{"formula": "Mg2Sc2O5", "sg": "P63/mmc", "case": "-4.5% uniaxial strain along [1-100], other dimensions held", "xc": "HSE06+BSE", "refractive index at 589 nm with excitons": 1.969}
{"formula": "Lu₂Si₂S₇", "sg": "No. 12", "xc": "HSE06+BSE", "refractive index at 589 nm with excitons": 2.642}
{"formula": "HP3-silicon disulfide", "case": "6 GPa", "xc": "HSE06+BSE", "refractive index at 589 nm with excitons": 2.596}
{"formula": "gallium oxybromide", "sg": "No. 59", "xc": "HSE06+BSE", "refractive index at 589 nm with excitons": 2.184}
{"formula": "Sn₃SiO₈", "sg": "No. 21", "xc": "HSE06+BSE", "refractive index at 589 nm with excitons": 1.948}
{"formula": "t-hafnium dioxide", "xc": "HSE06+BSE", "refractive index at 589 nm with excitons": 2.299, "lab value": "HfO2 (phase not stated): refractive index 1.95 (infrared)"}
{"formula": "AlBN2", "sg": "P3m1", "xc": "G0W0+BSE", "refractive index at 589 nm with excitons": 2.151}
{"formula": "Yb2O2Se", "sg": "P-3m1", "case": "at 3 GPa", "xc": "HSE06+BSE", "refractive index at 589 nm with excitons": 2.359}
{"formula": "In₂HfSiO₇", "sg": "No. 8", "case": "+0.8% axial strain in the [001] direction", "xc": "G0W0+BSE", "refractive index at 589 nm with excitons": 1.920}
{"formula": "Ag₂CdCl₄", "sg": "No. 12", "xc": "HSE06+BSE", "refractive index at 589 nm with excitons": 2.083}
{"formula": "CdHfO3", "sg": "R-3", "xc": "HSE06+BSE", "refractive index at 589 nm with excitons": 2.188}
{"formula": "rhombohedral lanthanum aluminum oxide", "case": "[11̄00]–[112̄0] shear strain: +1.2%", "xc": "HSE06+BSE", "refractive index at 589 nm with excitons": 2.147, "lab value": "unstrained LaAlO3 (R-3c): refractive index 2 (at 1240 nm, spectroscopic ellipsometry)"}
{"formula": "beta-lead monoxide", "sg": "No. 57", "case": "2 GPa", "xc": "HSE06+BSE", "refractive index at 589 nm with excitons": 2.965, "lab value": "PbO (massicot, Pbcm) at ambient pressure: refractive index 2.61 (at 589 nm)"}
{"formula": "AlGeTaO6", "sg": "P42nm", "xc": "G0W0+BSE", "refractive index at 589 nm with excitons": 2.094}
{"formula": "YLuO₃", "sg": "No. 62", "xc": "HSE06+BSE", "refractive index at 589 nm with excitons": 2.030}
{"formula": "pyrite-type SiO2", "sg": "Pa-3", "xc": "HSE06+BSE", "refractive index at 589 nm with excitons": 1.975, "lab value": "SiO2 (amorphous, fused silica): refractive index 1.45 (visible)"}
{"formula": "Mg₂In₂O₅", "sg": "No. 194", "xc": "HSE06+BSE", "refractive index at 589 nm with excitons": 2.094}
{"formula": "BaSiP2O8", "sg": "C2/m", "case": "-0.8% biaxial strain in the (001) plane", "xc": "HSE06+BSE", "refractive index at 589 nm with excitons": 1.720}
{"formula": "Zn₂Al₂SiGeO₈F₂", "sg": "No. 5", "xc": "HSE06+BSE", "refractive index at 589 nm with excitons": 1.838}
{"formula": "ilmenite-type MgGeO3", "sg": "R-3", "case": "+1% uniaxial strain along [0001]", "xc": "HSE06+BSE", "refractive index at 589 nm with excitons": 1.924, "lab value": "unstrained MgGeO3 (phase not stated): refractive index 1.759 (at 589 nm, greatest principal value)"}
{"formula": "barium orthogermanate", "sg": "No. 40", "xc": "HSE06+BSE", "refractive index at 589 nm with excitons": 1.938, "lab value": "Ba2GeO4 (orthorhombic, Pnma): refractive index 1.87 (at 589 nm, greatest principal value)"}
{"formula": "double perovskite Ba₂YSbO₆", "sg": "No. 225", "case": "[110]–[001] shear strain: +2.25%", "xc": "HSE06+BSE", "refractive index at 589 nm with excitons": 2.077}
{"formula": "H4Hg2N2BrCl", "sg": "Pmm2", "case": "+2.4% biaxial strain in the (001) plane", "xc": "HSE06+BSE", "refractive index at 589 nm with excitons": 2.139}
{"formula": "germyl chloride", "sg": "No. 36", "case": "4 GPa", "xc": "HSE06+BSE", "refractive index at 589 nm with excitons": 2.059}